DFT results

Task: estimate the vdW-DF3-opt1 result for ZrHfSe2Te2 (#164) (+0.5% biaxial strain parallel to (0001)).
Answer: mean atomic volume 27.1 Å³ per atom

Task: estimate the SCAN result for AlB2-type niobium diboride.
Answer: density of states within about 0.4 eV of the Fermi energy 0.336 states/eV per atom

Task: estimate the GGA-PBEsol result for MgSrBa2 (#216).
Answer: lowest q = 0 optical phonon frequency ν_opt (minus sign if imaginary) 68.81 1/cm

Q: What does GGA-PBEsol give for NbCo2B4 (Immm) (remark: without LO-TO splitting)?
A: The highest optical phonon frequency at Γ is 820 1/cm.

Q: What does HSE give for SrNbNO2 (I4cm)?
A: The calculated minimum direct energy gap is 2.947 eV.
Experiment gives SrNbNO2 (alloy, I4/mcm) a band gap of 1.9 eV (optical absorption edge).

Task: estimate the r2SCAN+rVV10 result for Sn2Ti3S5Se5 (#156).
Answer: density of states within about 0.4 eV of the Fermi energy 0.223 states/eV per atom

Q: What does GW (G0W0 from r2SCAN) give for HfBi2CaO6 (#146) (-1.2% biaxial strain parallel to (0001))?
A: The calculated minimum direct energy gap is 4.547 eV.

Q: What does HSE give for Ga2LiRbS4 (#82) (+1% biaxial strain parallel to (100))?
A: The calculated minimum direct energy gap is 3.489 eV, the ΔE vs. the undeformed cell is 0.805 meV atom⁻¹ and the mean in-plane stress σ∥ (positive = tensile) is 0.529 GPa.

Q: What does PET-OMAD-S (machine-learned potential) give for Ga4N3P (#8)?
A: The Debye temperature from elastic wave velocities is 489.9 K.

Q: What does optB86b-vdW give for Ti2Se (#194)?
A: The mean atomic volume is 17.3 Å³ per atom.
Measurements on Ti2Se (Pnnm) find a volume of 16.46 Å³/atom (diffraction).

Q: What does r²SCAN give for BeZnCd4Te6 (Cm) (remark: without LO-TO splitting)?
A: The highest optical phonon frequency at Γ is 403 1/cm.

Task: estimate the GGA-PBEsol result for rocksalt aluminum nitride (-1.2% biaxial strain parallel to (001)) (remark: without LO-TO splitting).
Answer: highest optical phonon frequency at Γ 512 1/cm
When AlN (F-43m) is measured, the highest zone-centre phonon is 646 cm⁻¹ (film, infrared spectroscopic ellipsometry).

Task: estimate the GGA-PBEsol result for Al7As5Sb2 (#160) (remark: doubtful).
Answer: orientationally averaged electronic relative permittivity εr,∞ 10.38 and long-wavelength index of refraction (isotropic average) 3.221

Q: What does DFT-LDA give for Sn3C5 (#215)?
A: The E_f is 1.22 eV atom⁻¹.

Task: estimate the GGA-PBEsol result for Ag2CaS4 (#88).
Answer: Hill shear modulus 15.80 GPa, modulus of elasticity (Hill average) 43.34 GPa, C11 67.55 GPa, C12 33.74 GPa, C13 56.31 GPa and C33 133.8 GPa

Q: What does SCAN+rVV10 give for manganese aluminum (#63)?
A: The net spin moment is 1.54 μB per atom.